First-principles data

trigonal Y2RhPt5 (P-3m1)
functional: r²SCAN
shear modulus: 79 GPa
Young's modulus (Y): 207 GPa

ferroelectric LiNbO3 (R3c), (11-23) surface
functional: r²SCAN
E_surf: 1.2 J/m²

triclinic Ag2BiBr2F3 (P-1)
functional: HSE06
calculated smallest direct band-gap energy Eg,dir: 2.95 eV
calculated fundamental gap including spin–orbit effects: 2.88 eV
volumetric mass density: 5.12 g/cm^3
energy above the convex hull of competing phases: 38 meV per atom

monoclinic LiZn8GaSe2S8 (P2/m)
functional: r2SCAN+rVV10
incompressibility: 55 GPa

trigonal BiIr2O6 (P-31m)
functional: r²SCAN
net spin moment: 0.0 μ_B/atom

monoclinic Ca4AlTaO8 (P2_1/c)
functional: HSE06
calculated energy band gap: 5.3 eV

tetragonal TiRu2Zn2 (I4/mmm)
functional: r²SCAN
net spin moment: 0.0 μ_B/atom

Hf2CN (P63/mmc)
functional: r²SCAN
volumetric mass density: 12.91 g/cm^3
energy above the convex hull of competing phases: 178 meV per atom
energy of cohesion: 7.67 eV per atom
DOS at the Fermi level: 0.26 per eV per atom

tetragonal Bi2MgO4 (P4/ncc)
functional: PBEsol
volumetric mass density: 8.46 g/cm^3
energy above the convex hull of competing phases: 129 meV per atom

Mo2Mn6Si2B3 (Pmmn), (001) surface
functional: RPBE
E_ads(N) from RPBE: -1.47 eV

(0 0 1)-oriented monoclinic NiCu3Ga surface (Cm), spin-paired calculation
functional: r²SCAN
E_surf: 1.7 J/m²

(1 0 0)-oriented tetragonal Co6AlGe surface (P4/mmm)
functional: r²SCAN
adsorption energy E_ads of C at the r2SCAN level: 2.12 eV
DFT-r2SCAN CH3 adsorption energy: 0.33 eV
ΔE(C*) − ΔE(CH3*) computed with r2SCAN: 1.80 eV

monoclinic Cs7AuSn8I8O48 (C2)
functional: r²SCAN
average volume per atom: 18 Å³/atom

CaAl2O4 (R-3m)
functional: r²SCAN
net spin moment: 0.0 μ_B/atom

tetragonal ZrZn2Al (P4/mmm)
functional: PBEsol
net spin moment: 0.0 μ_B/atom

monoclinic Zn3V2O8 (P2_1/c)
functional: r²SCAN
average volume per atom: 13 Å³/atom

monoclinic TmLuCl6 (C2/c)
functional: HSE06
remark: 4f levels left out
calculated smallest direct band-gap energy Eg,dir: 6.42 eV

monoclinic Lu4Hf3Se12 (C2/m)
functional: r2SCAN+D4
volumetric mass density: 7.24 g/cm^3
energy above the convex hull of competing phases: 49 meV per atom

(0001)-oriented rhombohedral Ta6Au7C4 surface (R3m)
functional: r²SCAN
remark: on the first side of (0001), next to Au
r2SCAN H2O* dissociation barrier: 1.62 eV
kinetic barrier to dissociative adsorption of H2O gas with the r2SCAN meta-GGA: 1.34 eV
r2SCAN final-state (FS) energy of H2O split into neighbouring adsorbates: 1.04 eV
TS energy for H2O bond scission calculated with the r2SCAN meta-GGA: 1.34 eV

monoclinic Pd2PtAs6 (P2_1/c)
functional: r2SCAN+rVV10
formation energy: -0.4 eV per atom

LiSr7Cu16O24 (Pmm2)
functional: r2SCAN+U
formation energy: -1.5 eV per atom

(0 0 1)-oriented tetragonal CaRu2Ge2 surface (I4/mmm)
functional: r²SCAN
E_surf: 1.1 J/m²

orthorhombic Ca5Al2As6 (Pbam)
functional: r2SCAN+rVV10
shear modulus: 39 GPa
Young's modulus (Y): 96 GPa

rhombohedral KLaTeSe (R3m)
functional: HSE06
calculated smallest direct band-gap energy Eg,dir: 2.92 eV
calculated fundamental gap including spin–orbit effects: 2.12 eV

orthorhombic Cu2MgSiSe4 (Pmn2_1)
functional: HSE06
calculated smallest direct band-gap energy Eg,dir: 2.10 eV
calculated fundamental gap including spin–orbit effects: 2.07 eV

tetragonal KBaMg3As3 (P4/nmm)
functional: r2SCAN+rVV10
formation energy: -1.0 eV per atom

hexagonal Ba2Sr2CuAsS3 (P6_3/mmc)
functional: r²SCAN
incompressibility: 52 GPa

PbHfO3 (Pbam)
functional: r²SCAN
average volume per atom: 14 Å³/atom
expt.: volume = 14.12 Å³/atom (diffraction)

PaCl5 (C2/c)
functional: r2SCAN+rVV10
net spin moment: 0.0 μ_B/atom

(1 0 -1)-oriented monoclinic Mg4TiTaN6 surface (C2)
functional: r²SCAN
E_surf: 0.9 J/m²

HfZrO4 (P-4m2)
functional: HSE06
calculated smallest direct band-gap energy Eg,dir: 6.05 eV
calculated fundamental gap including spin–orbit effects: 5.97 eV
volumetric mass density: 8.31 g/cm^3
energy above the convex hull of competing phases: 42 meV per atom

(11-20)-oriented hexagonal NaNbSeS surface (P6_3mc)
functional: r2SCAN+rVV10
E_surf: 1.2 J/m²